Calculated properties

crystal & symmetry & case & theory & remark & highest Γ-point phonon frequency [1/cm] & measured \\
\hline
TiCrC₂ & No. 123 & - & DFT (LDA) & doubtful; without LO-TO splitting & 748 & - \\
zinc-blende ZnS & - & under biaxial strain of +3% in the (001) plane, other dimensions fixed & Stillinger-Weber (force field) & without LO-TO splitting & 449 & unstrained ZnS (F-43m): highest zone-centre phonon = 277.5 cm⁻¹ (16 K, Raman scattering) \\
Sc₃AlB₂N₆ & No. 8 & - & PET-MAD-S 1.6 (machine-learned potential) & without LO-TO splitting & 1062 & - \\
GaBAsSb & No. 160 & - & PBE+D3 & without LO-TO splitting & 597 & - \\
TiTaAl2 & P4/mmm & - & PET-OMAD-S (machine-learned potential) & without LO-TO splitting & 317 & - \\
thallium gallium ditelluride (TlGaTe₂) & No. 140 & -4.5% [001] uniaxial strain, lateral dimensions fixed & MACE-MPA-0 (machine-learned potential) & without LO-TO splitting & 210 & - \\
NaNbS₂ & No. 194 & (101̄0) in-plane biaxial strain of -2.4% & PET-MAD-S 1.6 (machine-learned potential) & without LO-TO splitting & 419 & - \\
SnZn₅S₆ & No. 156 & - & MACE-MPA-0+D3(BJ) (machine-learned potential) & without LO-TO splitting & 340 & - \\
Mg3SeTe2 & Imm2 & -1.5% uniaxial strain along [100] & DFT-PBEsol & without LO-TO splitting & 283 & - \\
SnPbHf₂O₆ & No. 38 & - & DFT-PBE & without LO-TO splitting & 710 & - \\
Pd₂Fe₃ & No. 166 & - & MACE-MPA-0 (machine-learned potential) & without LO-TO splitting & 218 & - \\
CuAlTi2O6 & R3 & -1.5% biaxial strain in the (0001) plane & DFT (r2SCAN) & without LO-TO splitting & 748 & - \\